Simulation summary

- Ni3Bi2S2 (C2/m): r2SCAN theoretical band gap 0.00 eV [experiment: band gap 0 eV (a metal, no gap)]
- strontium magnesium cadmium arsenide (Sr₂Mg₃CdAs₄) (Cm), start: r²SCAN: GW (G₀W₀@r²SCAN) theoretical band gap 2.14 eV
- Zr₄PdAl intermetallic (I422): PBE theoretical band gap 0.00 eV
- magnesium aluminum selenide (Mg₂Al₂Se₅) (P3̄m1): HSE06 theoretical band gap 2.06 eV
- yttrium zirconium oxide (Y₂ZrO₅) (P1̄): r2SCAN theoretical band gap 4.56 eV
- Cs3BiO4 (Pnma): HSE06 theoretical band gap 3.63 eV
- La₂CI (R3̄m): r2SCAN theoretical band gap 0.00 eV
- potassium thallium fluoride (KTl₃F₄) (P4mm): G0W0 with spin-orbit coupling theoretical band gap 4.59 eV
- NbNaI₂Cl₆ (P1̄): HSE06 theoretical band gap 1.72 eV
- barium calcium chloride (Ba₂CaCl₆) (P6̄2m): HSE06 theoretical band gap 5.42 eV
- SrSbO₂Cl (Cmcm): DD-r²SCANH with spin-orbit coupling theoretical band gap 5.30 eV
- Li4ScTeBr5 (C2/m): HSE06 theoretical band gap 2.85 eV
- sodium aluminum hydride (NaAlH₄) (P6̄): HSE06 theoretical band gap 4.28 eV
- cadmium uranium oxide (Cd₃UO₆) (P2₁/c): HSE06 theoretical band gap 3.58 eV
- Na₃SbS₃ (P2₁3): HSE06 theoretical band gap 3.22 eV
- LiBaP (P63/mmc): HSE06 theoretical band gap 1.68 eV
- AlLiGeO₄ (P6₄22): HSE06 theoretical band gap 5.86 eV
- lithium calcium arsenide (LiCaAs) (Pnma): r2SCAN theoretical band gap 1.55 eV
- Na2Te (Fm-3m): HSE06 theoretical band gap 2.88 eV
- Al2WO6 (P-31m): DD-r²SCANH with spin-orbit coupling theoretical band gap 4.37 eV
- Na4BN2(N3) (P2/m): HSE06 theoretical band gap 3.05 eV
- sodium hafnium oxide (Na₂HfO₃) (C2/m): r2SCAN theoretical band gap 5.44 eV
- ZnMgSi₂O₆ (C2/c): an optimally tuned hybrid with spin-orbit coupling theoretical band gap 7.71 eV
- thortveitite-type Mg₂P₂O₇: r²SCAN+rVV10 theoretical band gap 6.31 eV
- magnesium aluminum boride (MgAlB₄) (P6/mmm): r2SCAN theoretical band gap 0.00 eV [experiment: MgAlB4 (phase not stated): band gap 0 eV (a metal, no gap)]
- α-VNaO₃: HSE06 theoretical band gap 4.87 eV [experiment: band gap 3.1 eV (powder, 295 K, diffuse reflectance)]
- cesium mercury selenide (Cs₂Hg₃Se₄) (C222): r²SCAN+rVV10 theoretical band gap 0.77 eV [experiment: Cs2Hg3Se4 (Ibam): band gap 2.1 eV]
- CuScSe2 (P3m1): HSE06+D3 theoretical band gap 1.52 eV
- NbOBr₂ (P1̄): HSE06 theoretical band gap 1.76 eV
- Ni₆GeTe₂ (I4mm): r2SCAN theoretical band gap 0.00 eV
- lithium gallium chloride (LiGaCl₄) (P2₁/c): HSE06 theoretical band gap 6.04 eV
- calcium tantalum nitride (CaTaN₂) (Fd3̄m): PBEsol theoretical band gap 0.00 eV